DFT results

Crystal; Space group; Case; experiment; Method; Remark; Result
cubic perovskite lead metastannate; -; Pmmm initial structure; -; GGA-PBE; -; formation energy -1.21 eV/atom
InGa3P2Sb2; R3m; on the lattice of InGa3As2Sb2; -; DFT-LDA; -; density of states within about 0.2 eV of the Fermi level 0.041 states/eV per atom
SiO2; I41/amd; -; SiO2 (P42/mnm): optical gap = 8.75 eV (single crystal, 290 K, optical absorption threshold); AM05; -; theoretical smallest direct gap 6.580 eV
trinickel aluminide; Fm-3m; at 12 gigapascals; -; EAM (force field); -; lowest optical phonon at the zone centre (negative if imaginary) 248.4 cm⁻¹
Hf3V5N8; Pmm2; -; -; GGA-PBEsol; -; volume 9.5 Å³/atom
PbAl2HfO6; P4/mmm; -; -; r²SCAN; -; mean electron effective mass 0.55 m_e
Al1 As1 P1 Tl1; P3m1; -; -; PET-OMat-S (machine-learned potential); -; volume 25.8 Å³/atom
Al2 As6 Ga5 Sb1; R3m; at 4 gigapascals; -; DFT-LDA; -; theoretical band gap 0.00 eV
H2 In1 K1 S2; Pm; -; -; GGA-PBEsol; -; mean distance from the S site to its first shell of neighbours 1.365 Å
MoSTe; -; sheet, -1% uniaxial strain along a shortest lattice vector; -; Stillinger-Weber (force field); -; "energy relative to the unstrained cell 0.776 meV/atom; uniaxial stress, positive in tension -0.766 N/m"
Fe5 Ge2 Mn1 Sn2; Cm; uniaxial strain ∥ [100]: +3%, transverse dimensions constant; -; GGA-PBE; -; "mean distance to the nearest neighbour 2.546 Å; shortest distance from Sn to its first shell of neighbours 2.591 Å; longest distance from Sn to its first shell of neighbours 3.061 Å"
CsCl-type VMn; -; +1.8% shear deformation between [001] and [110]; -; GGA-PBE; -; "mean Fermi velocity 4.937 10⁵ m/s; energy relative to the unstrained cell 1.231 meV/atom; shear stress 1.777 GPa"
S1 Se1 Sn1; -; two-dimensional crystal; -; GGA-PBEsol; -; theoretical smallest direct gap 1.374 eV
tetragonal barium titanate; P4mm; -1.5% isotropic strain within the (100) plane; unstrained BaTiO3 (tetragonal, P4mm): smallest direct gap = 3.13 eV (single crystal, 298 K, from k^2 extrapolation, optical absorption edge); HSEsol; -; theoretical smallest direct gap 3.449 eV
Ba1 O6 Pb1 Zr2; P4/mmm; -; -; GGA-PBE; -; volume 14.9 Å³/atom
copper disulfide; Pa-3; under uniaxial strain of -3% in the [111] direction; unstrained CuS2 (Pa-3): volume = 16.17 Å³/atom (diffraction); r²SCAN; -; volume 15.9 Å³/atom
B1 F2 Mg2 O3 Rb1; R32; -; -; mBJ; -; hole mass (harmonic mean over directions) 4.934 m_e
Ca2HfZrO6; P4/mmm; -; -; SevenNet-l3i5+D3(BJ) (machine-learned potential); -; volume 13.9 Å³/atom
Li2 Mo1 O6 Zr1; R3; at 2.5 gigapascals; -; GGA-PBEsol; -; hole mass (harmonic mean over directions) 2.009 m_e
Dy1 Mn4 Si2; P42/mnm; -; -; GGA-PBE; -; volume 13.5 Å³/atom
yttrium niobate; Cmmm; at 3 gigapascals; -; r²SCAN; -; "longest distance from Nb to its first shell of neighbours 2.046 Å; change in volume -1.608 %"
C3 Si5; Cm; -0.8% isotropic strain within the (001) plane; -; GFN1-xTB (tight binding); -; volume 13.6 Å³/atom
Hf1 O4 W1; Pmmm; -; -; DFT-LDA; -; density of states within about 0.4 eV of the Fermi level 0.488 states/eV per atom
Cd2 Mg1 O4 Sn1; Pmm2; -; -; MACE-MPA-0 (machine-learned potential); -; volume 16.6 Å³/atom
C1 Ge5; P2/m; -; -; GFN1-xTB (tight binding); -; volume 20.3 Å³/atom
Ba1 Mg4 Sr1; P63mc; -; -; GGA-PBEsol; -; "density 2.840 g/cm³; mean distance to the nearest neighbour 3.363 Å; lattice constant a 6.470 Å; lattice constant c 10.39 Å; mean distance from the Ba site to its 16 nearest neighbours 3.817 Å"
Sn5C3; P-43m; -; -; GGA-PBE; -; "Poisson's ratio (Hill average) 0.306; Vickers hardness (empirical estimate) 5.330 GPa; longitudinal speed of sound in a polycrystal 4.488 km/s; transverse speed of sound in a polycrystal 2.374 km/s; elastic Debye temperature 287.0 K"
Hf2Zr4C3N3; C2/m; +1.2% biaxial strain in the (100) plane; -; PET-OMAD-S (machine-learned potential); -; volume 12.3 Å³/atom
As1 Cd1 I1 Zn1; R3m; -2% isotropic strain within the (0001) plane; -; PET-OMAD-S (machine-learned potential); without LO-TO splitting; highest zone-center phonon frequency 261 cm-1
Cu1 Ga1 O8 W2; P2; under uniaxial strain of -2% in the [100] direction; -; PET-OMat-S (machine-learned potential); -; volume 11.2 Å³/atom
silicon carbide; Fmmm; -; SiC (hexagonal, P63mc): density = 3.16 g/cm³; GGA-PBEsol; -; "density 2.942 g/cm³; mean distance to the nearest neighbour 1.736 Å; lattice constant a 2.542 Å; lattice constant b 7.571 Å; lattice constant c 9.406 Å; mean distance from the C site to its 4 nearest neighbours 1.736 Å"
Al3 La2 O9 Y1; P-3m1; under uniaxial strain of +0.8% in the [11-20] direction; -; GGA-PBE; -; volume 10.9 Å³/atom